OFR2 gives LuAu2 (space group I4/mmm) an a of 3.625 angstrom and a lattice parameter c of 8.850 angstrom. Measurements on it find a = 3.623, c = 8.875 Å (MoSi2 type). revPBE gives delta-AuSn an a of 4.448 angstrom and a lattice parameter c of 5.703 angstrom. In experiments on AuSn (P63/mmc), a = 4.322, c = 5.523 Å (NiAs type, 298 K). HSE06 predicts that orthorhombic CaCl2 (space group Pnnm) has an a of 6.416 angstrom, a length of lattice vector b of 6.443 angstrom and a lattice parameter c of 4.189 angstrom. In the lab, it shows a = 6.261, b = 6.429, c = 4.167 Å (298 K, X-ray powder diffraction, on the paper's own axes). r2SCAN+D3 predicts that Rb4Ge(P2S6)2 (space group C2/c) has an a of 12.192 angstrom, a length of lattice vector b of 8.001 angstrom, a lattice parameter c of 23.540 angstrom and a unit cell parameter beta of 100.24 °.